Simulation summary

compound & symmetry & case & observed & theory & remark & result \\
\hline
AgInAl$_5$ & P4/mmm, tetragonal & - & - & r2SCAN+SOC & - & density of states within about 0.2 eV of the Fermi level 0.346 states/eV per atom \\
cubic titanium trialuminide & - & - & TiAl3 (tI8, I4/mmm): shear modulus 93 GPa (polycrystal, average of single-crystal constants); TiAl3 (I4/mmm): Young's modulus 215 GPa, Poisson's ratio 0.16 (single crystal) & EAM (force field) & - & shear modulus (Hill average) 22.77 GPa; Young's modulus (Hill average) 59.33 GPa; elastic constant C11 71.35 GPa; elastic constant C12 39.61 GPa; elastic constant C44 29.00 GPa; Poisson's ratio (Hill average) 0.303 \\
AgZnAlSe$_3$ & Cm, monoclinic & Cm ordering, 57% unlike pairs & - & r2SCAN meta-GGA & - & hole mass (harmonic mean over directions) 0.948 m_e; energy relative to the Cm order with 71% unlike pairs 11.21 meV/atom \\
FeBi$_2$O$_6$ & Pnnm, orthorhombic & at 5 GPa & - & r2SCAN meta-GGA & - & net magnetic moment 0.22 μB/atom \\
Zn$_2$Si$_2$P$_3$Bi & C2, monoclinic & - & - & PET-OMat-S (machine-learned potential) & - & volume 21.9 Å³/atom \\
barium aluminum niobate & Fm-3m, cubic & (111) in-plane biaxial strain of -1% & - & HSE06+BSE & - & binding energy of the lowest direct exciton 0.753 eV; refractive index at 589 nm with excitons 2.252 \\
cadmium tin arsenide & Cm, monoclinic & at the lattice parameters of HgSnAs$_2$ & - & PBEsol+D3(BJ) & - & density of states within about 0.2 eV of the Fermi level 0.195 states/eV per atom; mean Fermi velocity 3.584 10⁵ m/s \\
CdPb$_4$S$_4$Se & R3m, rhombohedral & - & - & PET-OMAD-S (machine-learned potential) & - & lowest optical phonon at the zone centre (negative if imaginary) 33.25 cm⁻¹ \\
Ir$_2$Cu$_3$Al$_3$ & P3m1, trigonal & - & - & revTPSS & doubtful: it includes the strain energy of another functional's geometry & formation energy -0.31 eV/atom \\
Na2CuAsO4 & P1 & - & - & r2SCAN meta-GGA & doubtful & hole mass (harmonic mean over directions) 6.314 m_e \\
Cr$_3$MnO$_8$ & Cm, monoclinic & - & - & DFT (PBEsol) & - & largest spin moment on one atom 2.608 μB \\
D019 WIr3 & P63/mmc & +2.25% shear strain between [11-20] and [1-100] & - & r2SCAN meta-GGA & - & density of states within about 0.2 eV of the Fermi level 0.520 states/eV per atom; energy relative to the unstrained cell 5.292 meV/atom; shear stress 5.154 GPa \\
Pb$_2$CdS$_3$ & I4/mmm, tetragonal & (110) in-plane biaxial strain of +0.5% & - & HSE06 hybrid DFT & - & volume 25.2 Å³/atom \\
Sc$_4$IrNi$_2$Zn & R-3m, rhombohedral & -1.5% [1-100] uniaxial strain, lateral dimensions fixed & - & r2SCAN meta-GGA & - & density of states within about 0.2 eV of the Fermi level 0.571 states/eV per atom; energy relative to the unstrained cell 2.524 meV/atom; uniaxial stress, positive in tension -3.014 GPa \\
Co$_3$AgAl$_4$ & P4/mmm, tetragonal & at 3 GPa & - & r2SCAN meta-GGA & - & density of states within about 0.2 eV of the Fermi level 0.445 states/eV per atom \\
Ta$_5$AgIn$_4$ & P4/mmm, tetragonal & - & - & r2SCAN meta-GGA & - & volume 19.0 Å³/atom \\
BaSr3Cd4Bi4S2 & Amm2 & - & - & PET-OMAD-S (machine-learned potential) & - & volume 31.0 Å³/atom \\
HfCoSi & R-3m, rhombohedral & - & - & r2SCAN meta-GGA & - & bulk modulus 157 GPa \\
Cs$_2$NpI$_6$ & Fm-3m, cubic & - & - & r2SCAN meta-GGA & - & volume 48.3 Å³/atom \\
pentafluorophenylsilver & Cmcm, orthorhombic & - & - & GLLB-SC & - & hole mass (harmonic mean over directions) 1.125 m_e \\
ScNbF$_8$ & Amm2, orthorhombic & - & - & r2SCAN+D3(BJ) & - & median energy of the optical transitions 9.951 eV \\
Mg$_4$Ag$_3$Ge & R-3m, rhombohedral & - & - & SCAN & - & density of states within about 0.2 eV of the Fermi level 0.274 states/eV per atom \\
AgP$_3$O$_8$ & C2/m, monoclinic & - & - & HSE06 hybrid DFT & - & calculated band gap 5.10 eV \\
ZnAl2SiN4 & I-42m & on the lattice of ZnAl2GeN4 & - & DFT (PBEsol) & - & mean distance to the nearest neighbour 1.852 Å; mean distance from the Si site to its 4 nearest neighbours 1.779 Å \\
MnNb2O6 & P42/mnm & - & - & DFT (PBEsol) & - & lowest optical phonon at the zone centre (negative if imaginary) -57.08 cm⁻¹ \\
ordered Ta$_{1.5}$Nb$_{0.5}$O$_5$ & Cm, monoclinic & at 4 GPa & - & GLLB-SC & doubtful & hole mass (harmonic mean over directions) 2.188 m_e \\
Pd$_7$Si & Fm-3m, cubic & - & - & r2SCAN meta-GGA & - & formation energy -0.20 eV/atom \\
LuFeSi & I4/mmm, tetragonal & - & - & HSE06 hybrid DFT & doubtful: it relaxed to a cell whose proportions differ from the given one's by over 8% & density of states within about 0.2 eV of the Fermi level 0.409 states/eV per atom; spin polarisation near the Fermi level -5.10 %; largest spin moment on one atom 3.181 μB; energy relative to the Pnma structure -379.5 meV/atom \\
Pd$_{12}$AuSn$_3$ & P4/mmm, tetragonal & uniaxial [001] strain of -2% & - & r2SCAN meta-GGA & - & volume 15.9 Å³/atom \\
monoclinic As1 Cl2 Sb1 Te2 & Cm, #8 & - & - & rVV10 & - & mean electron effective mass 0.21 m_e \\
FeCo2Ir2ZnGa2 & P4mm & - & - & DFT (PBEsol) & - & net magnetic moment 0.60 μB/atom \\
niobium monosulfide & P-6m2, hexagonal & (0001) in-plane biaxial strain of +0.75% & - & rSCAN & - & density of states within about 0.2 eV of the Fermi level 0.619 states/eV per atom; mean Fermi velocity 5.604 10⁵ m/s \\